Simulation summary

optB88-vdW gives 1T-PtS2 in P-3m1 (+3% biaxial strain in the (10-10) plane, other dimensions held) (remark: without LO-TO splitting) a highest optical phonon frequency at Γ of 319 1/cm. In experiments on PtS2 (P-3m1), the highest zone-centre phonon is 343 cm⁻¹ (film, Raman).
PET-MAD-S 1.6 (machine-learned potential) predicts that BaCu<sub>2</sub>As<sub>2</sub> in P4/mmm, #123 (remark: without LO-TO splitting) has a highest optical phonon frequency at Γ of 222 1/cm.
SevenNet-0 (machine-learned potential) gives CeScSi in I4/mmm, #139 (remark: without LO-TO splitting) a highest optical phonon frequency at Γ of 214 1/cm.
Stillinger-Weber (force field) predicts that Hg2Zn3Se4Te in R3m (at 6 GPa) (remark: without LO-TO splitting) has a highest optical phonon frequency at Γ of 342 1/cm.